Calculated properties

Formula	Space group	System	Theory	Result	experiment
hexagonal K1 Mo2 Se6 V1	P6̄2m, No. 189	-	r2SCAN	formation energy -0.9 eV per atom	-
rhombohedral Lu2 O6 Pb3	R3̄c, No. 167	wavelength: 193	HSE06 with independent particles, at long wavelengths	HSE06 independent-particle refractive index in the long-wavelength limit 2.22; Δn(ω→0) (IPA on HSE06 bands) 0.029	-
trigonal Ga1 N1 O1 Zn1	P3m1, No. 156	(112̄0) slab	r2SCAN	γ_surf 1.6 J m-2	-
CsRbCdSiSe4	Pca21	-	r2SCAN+rVV10	magnetic moment 0.0 μB/atom	-
hexagonal Cu1 Hf5 Sb3	P6₃/mcm, No. 193	-	r2SCAN	density ρ 12.19 g/cm3; formation energy with respect to competing phases -25 meV per atom; cohesive energy (E_coh) 5.40 eV per atom; total DOS at the Fermi energy 0.42 per eV per atom	-
orthorhombic Cd5 O24 Zn19	Pmm2, No. 25	-	HSE06	formation energy -1.4 eV per atom	-
tetragonal Ag1 Al2 In4 Li5 Te12	I4̄, No. 82	-	r2SCAN	modulus of elasticity in shear 13 GPa; elastic modulus 34 GPa	-
Na4Ca4Mn8Sn3Sb5	Pmm2	-	r2SCAN	average volume per atom 25 Å³/atom	-
orthorhombic Au1 In4 Sr1	Cmcm, No. 63	-	r2SCAN	rms Fermi velocity 8.51 10⁵ m/s; intraband plasma frequency for a-axis polarisation 5.07 eV; Drude plasma frequency for E ∥ b 4.33 eV; plasma frequency along the c axis 4.47 eV	-
monoclinic Fe1 K1 Mn2 O6	C2/m, No. 12	temperature: 300	Boltzmann equation in r2SCAN+U	mean relative phonon linewidth at 300 K (r2SCAN+U) 1.3 %; κ_C/(κ_P + κ_C) at T = 300 K (r2SCAN+U phonon BTE) 2.30 %	-
cubic GaP	-	(110) slab	r2SCAN+rVV10	ionization potential (IP) 5.5 eV	ionisation energy 5.95 eV ((110) face)
monoclinic F6 Li1 Nb3 O5	C2/c, No. 15	(101̄) slab	r2SCAN	γ_surf 0.4 J m-2	-
BiSiSe3	R-3	temperature: 600, bands: hse06, carriers: electrons, doping: 19	AMSET without the carriers' screening of phonons (r2SCAN's bands fitted to HSE06's, with spin-orbit coupling)	AMSET-calculated electron mobility μ_e at 600 K 46 cm² V⁻¹ s⁻¹; electron mobility μ_e at 600 K along the second-highest-mobility axis (AMSET) 63 cm² V⁻¹ s⁻¹; polar optical phonon (POP) fraction of intrinsic electron scattering at 600 K 94 %; Fröhlich scattering rate for electrons in the pristine material at 600 K 126.2 per ps; μ_n from AMSET at 600 K and 10¹⁹ electrons/cm³ 37 cm² V⁻¹ s⁻¹; AMSET n-type conductivity at 600 K for n = 10¹⁹ cm⁻³ 59 S/cm	-
GdLuO3	Ibca	-	r2SCAN	average volume per atom 15 Å³/atom	-
orthorhombic Ca3 F4 S2	Pmc2₁, No. 26	-	r2SCAN	calculated smallest direct gap 2.50 eV	-
rhombohedral Cu3 Se3 Si1	R3̄, No. 148	-	r2SCANh	formation energy -0.2 eV per atom	-